First-principles data

- Cs2Sb [Pnma, #62]: r2SCAN+rVV10, corrected for spin-orbit coupling calculated bandgap 0.54 eV
- NiCr2O4 [Fd-3m]: vdW-DF-cx local spin moment on Ni 1.25 μ_B, local spin moment on Cr 2.21 μ_B [measured: NiCr2O4 (Fddd): ordered moment 1.83 μB (for Ni, 2 K, neutron powder diffraction), ordered moment 1.49 μB (for Cr, 2 K, neutron powder diffraction)]
- magnesium thiogallate (MgGa2S4) [C2/c, #15]: LDA calculated direct band gap 2.06 eV
- CsCl-type YAu: LAK mean atomic volume 24.2 Å³ per atom [measured: volume 22.54 Å³/atom (diffraction)]
- HoIr [Pm-3m, #221]: RPBE (remark: 4f moments left out) magnetic moment 0.00 μB/atom
- CrB [Cmcm]: B3LYP (remark: in its own antiferromagnetic order) magnetic moment 0.00 μB/atom
- TlTaS3 [Pnma, #62], on the r2SCAN structure: G₀W₀@r2SCAN calculated bandgap 1.31 eV [measured: band gap 0.78 eV (chain structure of edge-sharing double octahedra, powder, optical measurement)]
- Bi2Mo2O9 [P21/c]: PBE+U (remark: the highest polar mode's) transverse optical phonon frequency at the Γ point 898 cm^-1